Simulation summary

* α-magnesium, Li substitutional (LiMg), 1 in 36: SCAN D(E) averaged from about 0.4 eV below to about 0.4 eV above E<sub>F</sub> 0.357 states/eV per atom
* C1 K1 La1 O6 Si1 (Pmn2<sub>1</sub>): SevenNet-0 (machine-learned potential) V/N 15.7 Å3/atom
* Sn1 Ti3 (Cmcm): PBEsol V/N 17.3 Å3/atom
* (11-20)-oriented Au1 Y1 Zn4 surface (P6/mmm), 6.6 Å film: PET-OMAD-S (machine-learned potential) surface energy σ 1.13 J/m²
* GeSiO4 (Cmmm), (100) surface, 9.2 Å film: PBEsol+D3(BJ) (remark: doubtful: it includes the strain energy of another functional's geometry) surface energy σ 1.90 J/m²
* Se (selenium) (P3<sub>1</sub>21), Sb substitutional (SbSe), under -1% of biaxial strain in the (0001) plane, 1 in 27: PBEsol (remark: doubtful) substitution energy -0.36 eV
* In8Te4Se3S, sheet: r2SCAN (remark: doubtful) ionization energy 5.48 eV
* W2GeSi3 (Imma): PBE D(E) averaged from about 0.4 eV below to about 0.4 eV above E<sub>F</sub> 0.173 states/eV per atom
* ZrTiO<sub>4</sub> (zirconium titanate) (C2/m): SevenNet-0 (machine-learned potential) V/N 13.3 Å3/atom
* TiO2-II (Pbcn), (001) surface, 4.9 Å film: LDA+U ionization energy 7.06 eV; vs measured: TiO2 (P42/mnm): ionisation energy = 7.36 eV (single crystal, (001) face, photoelectron spectroscopy)
* cubic rhenium trioxide, O-site Cl (ClO), 1 in 24: r2SCAN unit-cell edge length a 3.760 Å, doped-site bond distance d<sub>avg</sub>, averaged over the 2 nearest neighbours 2.322 Å, atomic volume change ΔΩ/Ω<sub>0</sub> -0.438 %
* wurtzite GaN (P63mc), neutral N-on-Ga antisite, 36-atom cell, Ga-rich: PBE+D3(BJ) (remark: doubtful: it includes the strain energy of another functional's geometry) defect formation enthalpy ΔH<sub>f</sub> 8.68 eV
* (010)-oriented cotunnite-type lead fluoride surface, 5.8 Å film: HSE06@PBE computed E<sub>gap</sub> 5.72 eV; vs measured: bulk PbF2 (Fm-3m): band gap = 5.84 eV (298 K, reflectance)
* (10-10)-oriented Co1 Ni2 Si6 surface (P-3m1), 6.6 Å film: PBE average nearest-neighbour interatomic distance 2.301 Å, film thickness t from the outermost nuclear positions 5.390 Å, minimum interatomic distance 2.247 Å
* (110)-oriented Co1 Fe1 Pd2 surface (Pmmm), 8.8 Å film: MACE-MPA-0 (machine-learned potential) surface energy σ 1.59 J/m²
* 8H-zinc sulfide, S-site Se (SeS) (site 1 of 4), 1 in 24: LDA (remark: doubtful: it includes the strain energy of another functional's geometry) substitution energy 0.58 eV